DFT results

| Crystal | Symmetry | System | Functional | Remark | Result | expt. |
|---|---|---|---|---|---|---|
| NbNiAl<sub>2</sub> | I-4m2, No. 119 | - | revPBE | - | D(E) averaged from about 0.2 eV below to about 0.2 eV above E<sub>F</sub> 0.884 states/eV per atom; Fermi velocity averaged over the Fermi surface 2.836 10⁵ m/s | - |
| FePO<sub>3</sub> | R3m, No. 160 | (0001) plane strained biaxially by -1.5% | LAK | - | maximum atom-resolved spin moment 4.061 μ_B | - |
| AlB<sub>4</sub>N<sub>5</sub> | R3m, No. 160 | (10-10) plane strained biaxially by +2% | GGA-PBEsol | - | hole eff. mass (directional harmonic avg.) 0.928 m_0; elastic strain energy 12.98 meV/atom; mean biaxial stress (tension positive) 15.24 GPa | - |
| cubic BaZrO<sub>3</sub> | Pm-3m, No. 221 | (001) plane strained biaxially by -2.25% | rigid-ion Morse (force field) | - | mean atomic volume 14.3 Å³ per atom | unstrained BaZrO3 (Pm-3m): volume = 14.73 Å³/atom (diffraction) |
| MgZn<sub>4</sub>O<sub>5</sub> | I-4m2, No. 119 | at p = 2.5 GPa | GGA-PBEsol | - | mean atomic volume 11.6 Å³ per atom | - |
| WMoS<sub>4</sub> | - | ultrathin sheet, +1.5% in-plane uniaxial strain perpendicular to the shortest lattice vector, other dimensions fixed | Stillinger-Weber (force field) | - | elastic strain energy 2.268 meV/atom; 2D uniaxial stress σ (positive in tension) 1.694 N/m | - |
| La<sub>2</sub>NiSiO<sub>6</sub> | P4/mmm, No. 123 | - | MACE-MPA-0 (machine-learned potential) | not the ground state | polycrystalline shear modulus in the Voigt-Reuss-Hill approximation 107.6 GPa; Hill-averaged Young's modulus 271.2 GPa; elastic stiffness coefficient c<sub>11</sub> 317.9 GPa; elastic stiffness coefficient c<sub>12</sub> 115.5 GPa; elastic stiffness coefficient c<sub>13</sub> 126.3 GPa; elastic stiffness coefficient c<sub>33</sub> 321.0 GPa | - |
| Ba2CuO2Cl | R-3m | -2% biaxial strain in the (0001) plane | GGA-PBEsol | without LO-TO splitting | highest phonon wavenumber at q = 0 (without LO–TO splitting) 648 cm⁻¹ | - |
| GeSc<sub>2</sub>S<sub>2</sub>Te<sub>2</sub> | R3m, No. 160 | - | rev-vdW-DF2 | - | crystal density 4.351 g cm⁻³; avg. NN distance r<sub>NN</sub> 2.622 Å; a 3.715 Å; unit cell dimension c 46.16 Å; mean distance between the scandium site and the 6 closest atoms 3.163 Å | - |
| MnVO3F | Cmcm | - | PBE+U | - | magnetization M 0.83 Bohr magnetons per atom | - |
| La<sub>2</sub>ScAl<sub>3</sub>O<sub>9</sub> | Cmmm, No. 65 | at p = 4 GPa | GGA-PBE | - | mean atomic volume 10.5 Å³ per atom | - |
| Zn<sub>2</sub>SiO<sub>4</sub> | I4/mmm, No. 139 | - | MACE-MPA-0 (machine-learned potential) | - | mean atomic volume 9.5 Å³ per atom | Zn2SiO4 (R-3): volume = 12.52 Å³/atom (diffraction) |
| W<sub>2</sub>MoS<sub>6</sub> | Cm, No. 8 | - | PBE+D3(BJ) | - | minimum first-shell coordination distance d<sub>min</sub> of W 2.397 Å; largest W–ligand distance in the first coordination shell 2.409 Å | - |
| DySnPBr | R3m, No. 160 | - | r²SCAN+rVV10 | - | Fermi velocity averaged over the Fermi surface 1.339 10⁵ m/s; maximum atom-resolved spin moment 4.350 μ_B | - |
| HgZn3SeSTe2 | Cm | - | PBE0 | - | calculated band-gap energy 1.82 eV | - |
| ScBiAl2O6 | R3 | +0.8% uniaxial strain along [1-100] | GGA-PBE | - | elastic strain energy 0.481 meV/atom; stress along the uniaxial loading direction (positive for tension) 1.988 GPa | - |
| CaHfTa<sub>2</sub>O<sub>8</sub> | P2, No. 3 | - | GGA-PBE | doubtful | m<sub>e</sub>* 2.25 m_0 | - |
| LaKO<sub>2</sub> | P6<sub>3</sub>/mmc, No. 194 | at p = 1 GPa | HSE06@PBE | - | calculated band-gap energy 2.57 eV | - |
| Si2N2O | Cmc21 | +2.4% uniaxial strain along [010] | PBE0@PBE | - | calculated lowest direct bandgap 7.093 eV | - |
| TaVN<sub>2</sub> | P3m1, No. 156 | - | SevenNet-0 (machine-learned potential) | - | lowest optical phonon frequency at Γ (imaginary shown as negative) 33.98 cm⁻¹ | - |
| CoBr2 | - | sheet, +3% biaxial strain in its plane | GGA-PBEsol | - | maximum atom-resolved spin moment 2.425 μ_B; elastic strain energy 8.546 meV/atom; mean in-plane stress (σ<sub>xx</sub> + σ<sub>yy</sub>)/2 (negative in compression) 1.241 N/m | - |
| TiRh | Pm-3m, No. 221 | lattice fixed to that of FeRh | PBEsol+SOC | - | D(E) averaged from about 0.2 eV below to about 0.2 eV above E<sub>F</sub> 1.286 states/eV per atom; Fermi velocity averaged over the Fermi surface 3.675 10⁵ m/s | - |
| SiO2 | P6222 | - | GGA-PBE | - | mean atomic volume 14.0 Å³ per atom | volume = 13.23 Å³/atom (diffraction) |
| SnGeSi2N4 | I-4 | - | GGA-PBEsol | - | D(E) averaged from about 0.2 eV below to about 0.2 eV above E<sub>F</sub> 0.127 states/eV per atom | - |
| SnGe<sub>5</sub>N<sub>8</sub> | R-3m, No. 166 | under uniaxial strain of +1% in the [1-100] direction | PET-OMat-S (machine-learned potential) | - | mean atomic volume 10.9 Å³ per atom | - |
| MnFeCo<sub>3</sub>Ni<sub>3</sub> | Pmmm, No. 47 | - | r²SCAN+rVV10 | doubtful: it includes the strain energy of another functional's geometry | formation energy per atom -0.01 eV atom⁻¹ | - |
| ZrSnPtSe6 | R3 | - | DFT-LDA | doubtful: the gap is so narrow that the bands may be inverted | hole eff. mass (directional harmonic avg.) 0.375 m_0 | - |
| ZnGa<sub>2</sub>S<sub>4</sub> | I-42m, No. 121 | - | GGA-PBEsol | without LO-TO splitting | highest phonon wavenumber at q = 0 (without LO–TO splitting) 361 cm⁻¹ | - |
| K<sub>2</sub>PbSnIBr<sub>5</sub> | Pmmm, No. 47 | - | GGA-PBEsol | - | crystal density 3.838 g cm⁻³; avg. NN distance r<sub>NN</sub> 3.112 Å; a 5.772 Å; cell parameter along the b axis 6.033 Å; unit cell dimension c 11.56 Å; mean distance between the potassium site and the 12 closest atoms 4.148 Å | - |
| CdHgSe<sub>2</sub> | P3m1, No. 156 | under uniaxial strain of -0.75% in the [1-100] direction | GGA-PBE | - | average strain perpendicular to the loading direction 0.267 % | - |
| Mg<sub>2</sub>In<sub>2</sub>O<sub>5</sub> | P6<sub>3</sub>/mmc, No. 194 | - | MACE-MPA-0 (machine-learned potential) | - | bulk elastic modulus 122 GPa | - |
| InFeO<sub>3</sub> | P6<sub>3</sub>/mmc, No. 194 | (0001) plane strained biaxially by -2% | PET-OMat-S (machine-learned potential) | - | elastic strain energy 10.59 meV/atom; mean biaxial stress (tension positive) -7.085 GPa | - |